First-principles data

L10 MnRh (P4/mmm), on the lattice of VRh | optB88-vdW | magnetization M: 1.46 μB per atom
Heusler NbCo2Al (Fm-3m), -1.5% uniaxial strain along [001] | DFT-LDA | magnetization M: 0.42 μB per atom [experiment: unstrained NbCo2Al (Fm-3m): saturation moment per atom 0.3375 μB]
ZrMnRhGe (F-43m), on the lattice of TiMnRhGe | BEEF-vdW | magnetization M: 0.00 μB per atom
Mn₃Ge (Pm-3m), -3% uniaxial strain parallel to [001] | GGA-PBEsol | magnetization M: 1.26 μB per atom [experiment: unstrained Mn3Ge (D0_22, I4/mmm): saturation moment per atom 0.23 μB (298 K, composition Mn3.4Ge)]
Sc₅Co₄In (P4/mmm) | HSE03 | magnetization M: 0.20 μB per atom
Au₃Ni₄ (C2/m) | GGA-PBEsol | magnetization M: 0.22 μB per atom
VSn₂PtSe₈ (P3m1), -0.8% uniaxial strain parallel to [0001] | MS-PBEl | magnetization M: 0.11 μB per atom
Mg₇MnO₈ (P4/mmm) | GGA-PBEsol | magnetization M: 0.31 μB per atom
Sr₂Co₂CuO₅ (Amm2) | r²SCAN | magnetization M: 0.48 μB per atom
D03 triiron silicide, -3% uniaxial strain parallel to [111] | GGA-PBEsol | magnetization M: 1.13 μB per atom [experiment: unstrained Fe3Si (DO3, Fm-3m): saturation moment per atom 1.2 μB (extrapolated to 0 K)]
CoIr2In3 (P-3m1), on the lattice of CoNi2In3 | DFT-LDA | magnetization M: 0.08 μB per atom
Co₃Ni₃Cu (Cm) | GGA-PBEsol | magnetization M: 0.96 μB per atom
Ca₂MnSbO₆ (C2/m), [001]–[010] shear strain: +2.4% | GGA-PBEsol (remark: not the ground state) | magnetization M: 0.40 μB per atom
Ti₂Co (I4/mmm), uniaxial ε_[110] = +2.4%, ε⊥ = 0 | r²SCAN-L | magnetization M: 0.15 μB per atom
Sr2TiRuO6 (Fm-3m) | r²SCAN+SOC | magnetization M: 0.20 μB per atom
InMnVF6 (P312), -3.6% uniaxial strain along [11-20] | rMS-RPBEl | magnetization M: 0.78 μB per atom
Ca2CrSbO6 (C2/m), spins up-up-down | optB86b-vdW+U | magnetization M: 0.10 μB per atom [experiment: Ca2CrSbO6 (P21/c): saturation moment per atom 0.236 μB (powder, 5 K, magnetometry)]
Ta₄TiCrFe₂ (P4/mmm) | GGA-PBEsol | magnetization M: 0.06 μB per atom
W₂CoPtNi₂ (P4mm) | vdW-DF-cx | magnetization M: 0.25 μB per atom
Ba₃Ta₂CrO₉ (P-3m1) | HSE | magnetization M: 0.13 μB per atom
MnNi6Zn (P4/mmm) | r²SCAN | magnetization M: 0.84 μB per atom
TaNbCo₄ (P-3m1) | r²SCAN | magnetization M: 1.19 μB per atom
Mn₃Pt₅ (P2/m), (001) in-plane biaxial strain of -0.5% | HISS | magnetization M: 0.00 μB per atom
Pd₃Co (P6₃/mmc) | LAK | magnetization M: 0.78 μB per atom [experiment: Pd3Co (alloy, Fm-3m): saturation moment per atom 0.85 μB (magnetic induction)]